Computed values

Sr(N3)F (#187) / PBE0 / computed least direct gap: 6.21 eV / computed band gap with spin-orbit coupling: 6.06 eV / density: 2.89 g/cm³ / energy above competing phases: 136 meV/atom
Rb10Cu2Cd3Sn3Sb2 (Cmcm) / HSE06 / computed least direct gap: 0.55 eV / computed band gap with spin-orbit coupling: 0.55 eV
Ba2LaAs2Cl (#59) / HSE06 / computed least direct gap: 0.90 eV / density: 4.85 g/cm³ / energy above competing phases: 44 meV/atom
Ba2SiSb4 (I-42d) / HSE06 / computed least direct gap: 0.62 eV
Bi2Ti2O7 (#92) / r2SCANh / computed least direct gap: 3.73 eV / computed band gap with spin-orbit coupling: 3.36 eV / density: 7.40 g/cm³ / energy above competing phases: 36 meV/atom [experimental value: Bi2Ti2O7 (Fd-3m): band gap 3.0 eV, band gap 2.9 eV (powder)]
NaSrScBr6 (P-31c) / HSE06 / computed least direct gap: 4.61 eV / computed band gap with spin-orbit coupling: 4.44 eV / density: 3.57 g/cm³ / energy above competing phases: 27 meV/atom
YTiTaO6 (#143) / r2SCANh / computed least direct gap: 4.87 eV / computed band gap with spin-orbit coupling: 4.81 eV / density: 6.17 g/cm³ / energy above competing phases: 34 meV/atom
fluorite CdF2 (#225) / HSE06 / computed least direct gap: 5.80 eV [experimental value: smallest direct gap 8.4 eV]
dehydroxylated pyrophyllite (Al2Si4O11) (#2) / HSE06 / computed least direct gap: 6.13 eV
LiCaN (#29) / HSE06 / computed least direct gap: 2.51 eV
SiTe4 (#81) / HSE06 / computed least direct gap: 0.40 eV
Sn8Si4TeSe5S10 (P1) / r2SCAN+rVV10 / computed least direct gap: 1.69 eV
Bi6O6TeCl4 (#139) / HSE06 / computed least direct gap: 1.98 eV / density: 8.01 g/cm³ / energy above competing phases: 19 meV/atom
GaBO3 (#4) / HSEsol / computed least direct gap: 6.28 eV / density: 4.23 g/cm³ / energy above competing phases: 66 meV/atom
Ga2OSe2 (#36) / HSE06 / computed least direct gap: 3.37 eV
Tl3AsSe3 (#198) / HSE06 / computed least direct gap: 1.74 eV [experimental value: Tl3AsSe3 (R3m): band gap 1.3 eV]
Be3As2 (#137) / HSE06 / computed least direct gap: 1.20 eV
LiCuAl7O14H5 (#160) / HSE06 / computed least direct gap: 4.17 eV
Bi6PoO12 (R-3) / HSE06 / computed least direct gap: 2.29 eV
Sn3S4 (#12) / HSE06 / computed least direct gap: 0.74 eV
SiS2 (Ibam) / HSE06 / computed least direct gap: 4.66 eV / density: 1.60 g/cm³ / energy above competing phases: -443 meV/atom [experimental value: SiS2 (orthorhombic, Ibam): density 2.02 g/cm³]
Ba2AuBi (#225) / HSE06 / computed least direct gap: 1.16 eV
SnGe2O6 (#162) / HSE06 / computed least direct gap: 3.49 eV
TaVO4 (#65) / r2SCAN+U / computed least direct gap: 1.43 eV
CdGeP2 chalcopyrite / HSE06 / computed least direct gap: 1.67 eV [experimental value: band gap 1.72 eV (chalcopyrite, 300 K, direct, undoped)]
BeB2N2 (#156) / HSE06 / computed least direct gap: 4.56 eV
Ag2BeSiTe4 (#121) / HSE06+D3 / computed least direct gap: 1.03 eV / density: 5.94 g/cm³
Cs2AuPO4 (Cc) / r²SCAN / computed least direct gap: 4.02 eV
HgAl2SnP4 (#82) / HSE06 / computed least direct gap: 1.88 eV / computed band gap with spin-orbit coupling: 1.84 eV / density: 4.56 g/cm³ / energy above competing phases: 12 meV/atom
TlGaAl2S5 (Pna21) / HSE06 / computed least direct gap: 3.73 eV
ThMo6Se8 (#148) / r2SCAN+rVV10 / computed least direct gap: 0.98 eV
K2Cu3(SeO3)4 (#2) / r2SCAN+U / computed least direct gap: 1.77 eV